Simulation summary

Formula; Symmetry; System; Method; Remark; Result; experiment
In2GaAlSb4; P3m1; -; SevenNet-0 (machine-learned potential); -; formation enthalpy -0.13 eV/atom; -
hcp Co; P6_3/mmc; -; DFT-LDA; -; wavenumber of the lowest-lying optical phonon at the Brillouin zone centre (negative if imaginary) 175.4 cm^-1; -
rock-salt CdTe; -; with the lattice vectors of HgTe; DFT (PBE); -; "mean distance to the closest neighbouring atom 3.072 Å; avg. NN distance at the Cd site (6 neighbors) 3.072 Å"; -
In2Ga2AlAs5; R3m; -; DFT (PBE); -; mean atomic volume 26.0 A^3/atom; -
LuScO2Br2; P4mm; (001) biaxial strain, ε = -2.4%; SevenNet-l3i5+D3(BJ) (machine-learned potential); -; wavenumber of the lowest-lying optical phonon at the Brillouin zone centre (negative if imaginary) 57.05 cm^-1; -
SnSe; Fm-3m; with the lattice vectors of PbSe; SevenNet-l3i5 (machine-learned potential); -; "longitudinal wave velocity of the polycrystalline aggregate 3.306 km s⁻¹; polycrystalline transverse sound velocity 1.926 km s⁻¹; Debye temperature from elastic wave velocities 204.6 K"; "unstrained SnSe (Pnma): transverse speed of sound = 1250 m/s (ultrasonic pulse echo), Debye temperature = 142 K (single crystal, 300 K, from elastic constants, from sound velocities along b, ultrasonic pulse-echo); unstrained SnSe (α, Pnma): longitudinal speed of sound = 2717 m/s"
AlSb; Cm; P1 before optimization; DFT-LDA; -; mean atomic volume 22.6 A^3/atom; AlSb (F-43m): volume = 28.86 Å³/atom (diffraction)
AuAg2CuIn12; Pmm2; (100) biaxial strain, ε = +0.8%; DFT (PBEsol); doubtful; energy relative to the unstrained structure 0.559 meV atom⁻¹; -